DFT results

crystal, space group, case, theory, calculated E_g^dir [eV], experiment
AlSn₂VO₈, I-4, -, HSE06, 2.808, -
HfP2S6, Fdd2, -, HSE06@PBE, 3.481, -
Li3SnC2, Imm2, -, HSE06, 1.363, -
CaF₂, Fm-3m, -, HSE06, 9.482, smallest direct gap = 12.1 eV (far-UV reflectance)
NaLiTa2O4, P-3m1, +1.6% biaxial strain in the (0001) plane, HSE06@PBE, 2.029, -
Pb₂AlBiO₆, Fm-3m, at 6 GPa, SCAN, 0.903, -
W₂S₃Te, P3m1, -1.2% uniaxial strain along [1-100], PBE+D3(BJ), 1.175, -
Hf2SnSiO8, Pm, -, PBE, 2.856, -
YInGa₂O₆, R3, -, PBE, 2.393, -
NbCoSn, F-43m, +1.5% biaxial strain in the (001) plane, GW (G₀W₀@PBE), 1.515, -
T2-MgAl₂C₂, P-3m1, -1.6% biaxial strain in the (11-20) plane, HSE06, 3.774, -
In₃GaSe₃S, -, "nanosheet, -1.2% biaxial strain in its plane", LDA, 1.762, -
NaGaTe₂, I-42d, -, r2SCAN, 2.015, -
WMoO₆, Imma, "+1% biaxial strain in the (100) plane, other dimensions held", PBE0@PBE, 2.376, -
SiO2, P6222, +1% uniaxial strain along [1-100], AM05, 5.906, "unstrained SiO2 (P42/mnm): optical gap = 8.75 eV (single crystal, 290 K, optical absorption threshold)"
CaPbTi₂O₆, P4mm, -, GW (G₀W₀@PBE), 4.445, -
InP, -, +2.4% shear strain between [110] and [001], PBEsol, 0.505, unstrained InP (F-43m): band gap = 1.35 eV (300 K)
W₂Mo₂S₇Se, Pm, -1.5% biaxial strain in the (001) plane, rev-vdW-DF2, 1.343, -
Li₆ZnO₄, P4₂/nmc, +1% biaxial strain in the (001) plane, HSE06@PBE, 5.207, -
tetragonal ZrOS, P4/nmm, +1% biaxial strain in the (001) plane, GW (G₀W₀@PBE), 1.879, -
Sc₂GaAlO₆, P-6m2, at 16 GPa, HSE06, 5.944, -
hexagonal GaS, -, -, HSE06@PBE, 2.533, smallest direct gap = 3.1 eV (hexagonal layered)
α-SnO, P4/nmm, +2% biaxial strain in the (001) plane, LDA (VWN), 1.917, unstrained SnO (P4/nmm): smallest direct gap = 2.5 eV
CuAu-ordered AlGaAs₂, -, -1.5% biaxial strain in the (110) plane, PBEsol, 1.012, -